First-principles data

DFT-PBEsol gives a neutral Sb vacancy defect (Vac_Sb) in FSbSrZn in P4/nmm, #129 (supercell size: 32 atoms, reference: pure elements) (remark: doubtful) a formation enthalpy of 1.73 eV.
AM05 gives a (10-10)-oriented surface of PTe2Y3 in P-3m1, #164 (film thickness 10.7 Å) a density of states within about 0.2 eV of the Fermi energy of 0.591 states/eV per atom.
r²SCAN+D3(BJ) predicts that I6Mg2V in P-1, #2 has a largest local spin magnetic moment μ_spin of 2.794 μB.
DFT-PBEsol predicts that Fe7Al2 in P-3m1 has a density of states within about 0.4 eV of the Fermi energy of 0.892 states/eV per atom, a spin polarization near EF of -6.63 % and a largest local spin magnetic moment μ_spin of 2.311 μB.
r²SCAN+rVV10 gives a substitutional Ge impurity at the O site (Ge_O) (site 7 of 9) in Ba2O9V3 in P21, #4 (1/18 substitution) (remark: doubtful) a substitution energy of 6.33 eV.
DFT-r2SCAN gives a (100)-oriented surface of Co5MnZn2 in I4/mmm, #139 (film thickness 4.0 Å) a γ_surf of 1.74 J/m2.
DFT-PBEsol gives rhombohedral GeO4Zn2 a one-third of the trace of the high-frequency dielectric tensor of 3.651, a mean long-wavelength refractive index of 1.911 and a birefringence (ne − no) of 0.036. When it is measured, the refractive index is 1.802 (hexagonal, at 589 nm, along c).
WC predicts that neutral antisite Ga on the Se sublattice (Ga_Se) in BaCu2GaSe4 in I-42m, #121 (supercell size: 32 atoms, reference: pure elements) (remark: doubtful: it includes the strain energy of another functional's geometry) has a formation enthalpy of 1.75 eV.
HSEsol gives Cu2Mg4Zn in R-3m, #166 a density of states within about 0.2 eV of the Fermi energy of 0.251 states/eV per atom.
PBEsol+DMFT gives N substituting for O (site 2 of 2) in Sc2VAlO6 in R3 (16.7% N) a largest paramagnetic-state d-shell local moment at long times of 1.034 μB and a maximum equal-time d-shell moment of 1.650 μB.
vdW-DF3-opt2 predicts that Ba3Bi4Li4 in C2/m, #12 has a density of states within about 0.4 eV of the Fermi energy of 0.196 states/eV per atom.
DFT (LDA) predicts that a neutral Zn-on-Te antisite (site 2 of 5) in Zn6SeTe5 in Pm (24-atom cell, from the pure elements) (remark: doubtful: it includes the strain energy of another functional's geometry) has a formation enthalpy of 3.51 eV.
DFT-HSE06 predicts that a (001)-oriented surface of Ag5Pt7 in C2/m, #12 (film thickness 20.6 Å) has a calculated VBM–CBM gap of 0.00 eV.
DFT-PBEsol gives a (110)-oriented surface of Au4Si in I-42m, #121 (film thickness 8.0 Å) a γ_surf of 1.02 J/m2.
DFT-PBEsol gives a neutral Ca vacancy defect (Vac_Ca) (site 2 of 4) in Ca6PtRh in Amm2, #38 (supercell size: 24 atoms, reference: pure elements) a formation enthalpy of 1.82 eV.
DFT-PBEsol predicts that a (110)-oriented surface of Sc4ZnZr in P4/mmm, #123 (film thickness 4.5 Å) has a γ_surf of 1.26 J/m2.
rev-vdW-DF2 gives a (001)-oriented surface of AlO4Sr2 in I4/mmm, #139 (film thickness 18.7 Å) (remark: doubtful: it includes the strain energy of another functional's geometry) a γ_surf of 0.76 J/m2.
MACE-MPA-0 (machine-learned potential) gives Mo3Co3Al2 in R32 a lowest optical phonon frequency at Γ (imaginary shown as negative) of 37.85 cm⁻¹.
DFT-HSE06 predicts that a (001)-oriented surface of GeO2 in C2/m, #12 (film thickness 6.0 Å) has a calculated VBM–CBM gap of 4.73 eV. When bulk GeO2 (rutile, P42/mnm) is measured, the band gap is 4.68 eV (10 K, optical absorption).
DFT-r2SCAN predicts that a substitutional Fe impurity at the Zn site (Fe_Zn) (site 1 of 4) in Cd3O7Zn4 in Cm, #8 (1/12 substitution) has a unit-cell edge length a of 5.786 Å, a cell length b of 3.337 Å, a unit-cell parameter c of 19.82 Å, an average of the 4 shortest interatomic distances from the doping site of 1.946 Å and a relative variation of the volume per atom of 0.363 %.
DFT-HSE06 predicts that a (11-20)-oriented surface of O2SnV in R-3m, #166 (film thickness 6.1 Å) has a density of states within about 0.2 eV of the Fermi energy of 0.129 states/eV per atom and a largest local spin magnetic moment μ_spin of 2.146 μB.
PET-OMat-S (machine-learned potential) predicts that GaAlPAs in P3m1 has an enthalpy of formation of -0.46 eV per atom.
DFT-r2SCAN gives a neutral Mg vacancy defect (Vac_Mg) in Al2Au4MgY in R-3m, #166 (32-site supercell) an average outward relaxation of the first-neighbor shell around the defect of -0.167 Å and a largest atomic shift in the host crystal of 0.219 Å.
MACE-MPA-0 (machine-learned potential) gives NiRuSi2Sr in I-4m2, #119 a lowest optical phonon frequency at Γ (imaginary shown as negative) of 127.2 cm⁻¹.